DFT results

According to r2SCAN+rVV10, Sc₂Sn₂O₅ (space group R-3m) has a net magnetization of 0.0 μB per atom.
According to r2SCAN, CaFe₄C₃ (space group P4/mmm) has a shear modulus G of 56 GPa and a Young's modulus of 146 GPa.
At the r2SCAN level, Mn₂Ni₃Ga (space group C2/m) shows a largest local moment of 3.73 μ_B, a net magnetization of 1.52 T, a Fermi-level spin polarization magnitude of 19 % and an energy of the lowest non-ferromagnetic order relative to the ferromagnetic state of 34 meV per magnetic atom.
According to r2SCAN, Sr₂Ga₃Si₄ (space group I4/mmm) has a volume of 21 A^3/atom.
According to r2SCAN+U, NaMnScO3 (space group R3m) has a calculated band gap of 2.6 eV.
According to HSE06, Be5SiC2N2 (space group Pmmn) has a calculated band gap of 1.8 eV.
According to r2SCAN+rVV10, InGaGe2Te (space group R3m) has a net magnetization of 0.0 μB per atom.
According to r2SCAN, a Ni₂SbTe(0001) slab (space group P-6m2) (no spin) has a surface energy σ of 0.7 J m-2.
At the r2SCAN level, BiPO₄ (space group C2/c) shows a volume of 10 A^3/atom. Measurements on BiPO4 (P21/m) find a volume of 13.44 Å³/atom (diffraction).
According to r2SCAN, a MnPdZn(001) slab (space group P4/mmm) has a work function of 4.2 eV.
At the r2SCAN+rVV10 level, Pt₄CuSb₃ (space group P6₃/mmc) shows a volume of 19 A^3/atom.
According to r2SCAN+rVV10, PNTe (space group P-62m) has a volume of 22 A^3/atom.
According to r2SCAN, TaIr (space group Cmcm) has a net magnetization of 0.0 μB per atom.
At the r2SCAN+U level, NaMg₂Cr₂F₁₄ (space group C2/m) shows a first-step weight loss due to F₂ release of 4.3 %.
According to PBEsol+DMFT at 600 K with a fixed double counting, paramagnetic, Ga₂V₅S₈ (space group P1) (double counting: fixed, bands: pbesol, kelvin: 600) has a charge gap of the paramagnetic DMFT solution of 0.0 eV, a largest PM-state long-lived site magnetic moment along one axis calculated with DMFT of 2.39 μ_B and a largest unscreened (instantaneous) local moment along one axis within DMFT of 2.70 μ_B.
According to r2SCAN, Y₇Mg₂H₁₀ (space group I4/mmm) has a shear modulus G of 37 GPa and a Young's modulus of 93 GPa.